{"compound": "Ta2Co3Sn", "space_group": "P63/mmc", "method": "vdW-DF3-opt2", "calculated band gap [eV]": 0.00}
{"compound": "BaCuBiSe3", "space_group": "P21/m", "system": "(010)-oriented surface, 10.4 Å slab", "method": "HSEsol", "calculated band gap [eV]": 1.58}
{"compound": "Zr3SnO8", "space_group": "P-43m", "method": "GW (G0W0@r2SCAN)", "calculated band gap [eV]": 5.76}
{"compound": "Ru2NiCuAl4", "space_group": "I4mm", "system": "(100) surface, 8.0 Å film", "method": "DFT-PBEsol", "calculated band gap [eV]": 0.00}
{"compound": "YScN2", "space_group": "I41/amd", "system": "(001)-oriented surface, 13.9 Å slab", "method": "DFT-PBEsol", "calculated band gap [eV]": 0.00}
{"compound": "CsRb2MgBr5", "space_group": "Immm", "system": "(100)-oriented surface, 5.2 Å slab", "method": "HISS", "calculated band gap [eV]": 5.27}
{"compound": "NH4At", "space_group": "P-43m", "system": "(110) surface, 9.2 Å film", "method": "HISS", "calculated band gap [eV]": 3.53}
{"compound": "CaSc4Zn5", "space_group": "P4/mmm", "system": "(110) surface, 7.1 Å film", "method": "DFT-HSE06", "calculated band gap [eV]": 0.00}
{"compound": "Co2PtCu2", "space_group": "Immm", "system": "(110)-oriented surface, 8.4 Å slab", "method": "DFT-HSE06", "calculated band gap [eV]": 0.00}
{"compound": "CaMgGa2", "space_group": "Fm-3m", "system": "(110)-oriented surface, 9.8 Å slab", "method": "DFT-HSE06", "calculated band gap [eV]": 0.00}
{"compound": "LaZrSbO6", "space_group": "P312", "system": "(11-20) surface, 10.8 Å film", "method": "DFT-HSE06", "calculated band gap [eV]": 4.55}
{"compound": "La3RhPt2Sn3", "space_group": "P-62m", "method": "r2SCAN+SOC", "calculated band gap [eV]": 0.00}
{"compound": "BiIn3Sb2Te9", "space_group": "Cm", "method": "HSE12s", "calculated band gap [eV]": 0.36}
{"compound": "La3AgO6", "space_group": "P2/m", "method": "DFT-HSE06", "calculated band gap [eV]": 2.39}
{"compound": "Cd4ZnSe4Te", "space_group": "C2", "method": "DFT-PBEsol", "calculated band gap [eV]": 0.39}
{"compound": "Ti3Pd2PtIn3", "space_group": "P-62m", "method": "AM05", "calculated band gap [eV]": 0.00}
{"compound": "YSc4Hf", "space_group": "Amm2", "system": "(110)-oriented surface, 8.3 Å slab", "method": "DFT-HSE06", "calculated band gap [eV]": 0.00}
{"compound": "Pd3Ag", "space_group": "P63/mmc", "system": "(0001)-oriented surface, 9.1 Å slab", "method": "DFT-r2SCAN", "calculated band gap [eV]": 0.00}
{"compound": "MgRuGa", "system": "(110) surface slab, approx. thickness 14 Å, Al instead of the outermost Ga", "method": "HISS", "calculated band gap [eV]": 0.00}
{"compound": "alpha-Ti", "space_group": "P63/mmc", "system": "(10-11)-oriented surface, 11.0 Å slab", "method": "HISS", "calculated band gap [eV]": 0.00, "measured": "bulk Ti (P63/mmc): band gap 0 eV (a metal, no gap)"}
{"compound": "ZrNb2C2", "space_group": "Immm", "system": "(100)-oriented surface, 6.4 Å slab", "method": "HSEsol", "calculated band gap [eV]": 0.00}
{"compound": "ScNaV2O7", "space_group": "C2", "method": "mBJ", "calculated band gap [eV]": 3.98}
{"compound": "Zn2Al3GaSe8", "space_group": "R-3m", "method": "DFT-r2SCAN", "calculated band gap [eV]": 1.08}
{"compound": "Mg3SSe2", "space_group": "Immm", "system": "(010) surface, 10.7 Å film", "method": "HISS", "calculated band gap [eV]": 3.43}